Computed values

With HISS, we obtain for delta-AuSn a density of states N(E) averaged over approximately E$_{F}$ ± 0.4 eV of 0.255 states/eV per atom.

With DFT-r2SCAN, we obtain for a substitutional silicon impurity at the indium site (Si$_\text{In}$) in InGa$_{3}$P$_{3}$Sb (space group Pm) (1 out of 4) (remark: doubtful) a ΔE$_{sub}$ of 0.78 eV.

Calculations on a substitutional arsenic impurity at the sulfur site (As$_\text{S}$) (site 7 of 7) in Ta$_{2}$W$_{2}$S$_{7}$Se (space group Cm) (1 out of 21) with r²SCAN+D3(BJ) yield a density of states N(E) averaged over approximately E$_{F}$ ± 0.4 eV of 0.319 states/eV per atom.

With r²SCAN+SOC, we obtain for a substitutional iridium impurity at the ruthenium site (Ir$_\text{Ru}$) in La$_{2}$RuCo$_{3}$ (space group P6$_{3}$/mmc) (1 out of 6) a density of states N(E) averaged over approximately E$_{F}$ ± 0.4 eV of 1.194 states/eV per atom.

With SCAN+rVV10, we obtain for the (010) Ag$_{3}$Zn$_{3}$Al$_{2}$ surface (space group C2/m) (slab thickness = 11.4 Å) a density of states N(E) averaged over approximately E$_{F}$ ± 0.2 eV of 0.320 states/eV per atom.

With DFT-PBEsol, we obtain for GeCu2O4 (space group C2/c) a max. atomic spin moment m$_{s}$ of 0.550 μ_B. In experiments on GeCu2O4 (I41/amd), the ordered moment is 0.89 μB (for Cu, 2 K, neutron powder diffraction).

Calculations on a (110) film of Mg4AgIn5 (about 9 Å thick, with Cd for the outermost In) with DFT-PBEsol yield a ⟨d$_{NN}$⟩ of 3.035 Å and a distance between the outermost atomic planes of 6.975 Å.

With r²SCAN+D3(BJ)-ATM, we obtain for a two-dimensional structure of ZrS$_{2}$ (space group R$\bar{3}$m) (1L) a theoretical minimum direct band gap of 2.027 eV.

With DFT-PBEsol, we obtain for Ba$_{3}$MnSb$_{2}$O$_{6}$ (space group P$\bar{3}$m1) a bulk modulus K of 75 GPa.

With HISS, we obtain for a sheet of HfVS2Se2 (space group C2/m) (2 layers) a theoretical VBM–CBM gap of 0.00 eV.

With HSE03, we obtain for AgAu3In8 (space group P422) a V/N of 22.5 Å³ per atom.

With DFT (LDA), we obtain for the (11$\bar{2}$0) In$_{4}$GaAs$_{3}$Sb$_{2}$ surface (space group R3m) (slab thickness = 6.6 Å) (remark: doubtful: it includes the strain energy of another functional's geometry) an E$_{surf}$ of 0.57 J/m².